Q: What does DFT (PBEsol) give for LaLuAl2O6 [I-42m] (-1% biaxial strain in the (001) plane)?
A: The CBM effective mass is 0.71 mₑ.

Task: estimate the DFT (PBEsol) result for TiCrN2 [P-3m1].
Answer: cell volume per atom 8.9 A^3/atom

Q: What does DFT (PBEsol) give for La2PdPtSi4 [Amm2]?
A: The formation energy from the elements is -0.83 eV/atom.

Task: estimate the DFT (r2SCAN) result for Ta3MoSe8 [Immm] (at 20 GPa).
Answer: cell volume per atom 19.8 A^3/atom

Task: estimate the DFT (LDA) result for CdBeSeTe [P3m1].
Answer: formation energy from the elements -0.21 eV/atom

Experimentally, GdRu2Ge2 (I4/mmm) has a saturation moment per atom of 1.4 μB (in a saturating field, 2 K, vibrating-sample magnetometry).
Q: What does DFT (r2SCAN) give for GdRu2Ge2 [I4/mmm]?
A: The magnetic moment per atom is 1.44 Bohr magnetons per atom.

Q: What does SevenNet-0 (machine-learned potential) give for Al3BP2As2 [Pmm2]?
A: The formation energy from the elements is -0.34 eV/atom.

Q: What does LAK give for HfRu2TiO8 [Pm] (at 8 GPa) (remark: doubtful: the average over energy may be far from the value at the Fermi level itself, and can even change the other way)?
A: The near-Fermi-level density of states (DOS, window half-width ≈ 0.4 eV) is 0.459 states/eV per atom.

Q: What does DFT (PBEsol) give for K2AuAs [Cmcm] (+2% biaxial strain in the (001) plane, other dimensions held) (remark: doubtful)?
A: The mean high-frequency relative permittivity is 7.597 and the directionally averaged long-wavelength refractive index is 2.756.

As measured, PtTe2 (1T monolayer, P-3m1) has a band gap of 0.51 eV (monolayer, film, scanning tunneling spectroscopy).
Task: estimate the PBE+SOC result for moncheite (PtTe2) (-0.5% biaxial strain in the (10-10) plane).
Answer: theoretical E_gap 0.00 eV

Task: estimate the DFT (PBE) result for 4H-Ge [P63/mmc] (+1.5% biaxial strain in the (0001) plane).
Answer: frequency of the lowest Γ-point optical mode (negative values denote imaginary frequencies) 45.98 cm^-1

Task: estimate the PET-MAD-S 1.6 (machine-learned potential) result for Cr3TaCN3 [P3m1] (-1.6% uniaxial strain along [0001]).
Answer: cell volume per atom 8.8 A^3/atom

Q: What does WC give for ordered Ga0.5Al1.5O3 [R-3] (R-3 order with 50% unlike pairs) (remark: doubtful: it includes the strain energy of another functional's geometry)?
A: The formation energy from the elements is -2.83 eV/atom.

Q: What does PET-OMat-S (machine-learned potential) give for PbSi5N8 [R-3m] (+4.5% biaxial strain in the (0001) plane, other dimensions held)?
A: The energy relative to the unstrained structure is 68.58 meV/atom and the mean in-plane stress (negative in compression) is 23.01 GPa.

Task: estimate the DFT (r2SCAN) result for WMo2Al [Ama2] (+2.4% uniaxial strain along [001], other dimensions held).
Answer: average distance from each atom to its closest neighbor 2.563 Å, d_min(Al–first shell) 2.766 Å and longest Al bond length in the first coordination shell 2.838 Å

Task: estimate the r2SCAN+rVV10 result for AuO2 [Fmmm] (+3% biaxial strain in the (001) plane).
Answer: theoretical E_gap 0.00 eV

Task: estimate the DFT (PBEsol) result for ordered In0.5Ga0.5AlO3 [R3] (remark: doubtful).
Answer: hole effective mass m_h* harmonically averaged over directions 1.596 mₑ

Q: What does DFT (PBEsol) give for SnSiC2 [P63mc] (-0.5% uniaxial strain along [0001])?
A: The mean high-frequency relative permittivity is 8.419.

Task: estimate the PBE+D3(BJ) result for SbSBr [Pnma] (+2% biaxial strain in the (010) plane, other dimensions held).
Answer: average distance from each atom to its closest neighbor 2.655 Å, d_min(Sb–first shell) 2.511 Å and longest Sb bond length in the first coordination shell 2.941 Å

Q: What does HSE06@PBE give for Ge2BiTaO6 [Amm2]?
A: The theoretical E_gap is 3.12 eV.

Q: What does LAK give for Nb5MoC3P3 [P3m1]?
A: The near-Fermi-level density of states (DOS, window half-width ≈ 0.4 eV) is 0.486 states/eV per atom.

Task: estimate the SevenNet-l3i5 (machine-learned potential) result for Zr2TiN2O [I4/mmm] (remark: without LO-TO splitting).
Answer: maximum zone-center phonon frequency (no LO-TO splitting) 565 cm^-1

Task: estimate the WC result for InTe [Pm-3m].
Answer: near-Fermi-level density of states (DOS, window half-width ≈ 0.2 eV) 0.681 states/eV per atom and mean carrier speed at the Fermi energy 7.134 10⁵ m/s

Q: What does PET-OMAD-S (machine-learned potential) give for AuIn5Se8 [F-43m]?
A: The formation energy from the elements is -0.43 eV/atom.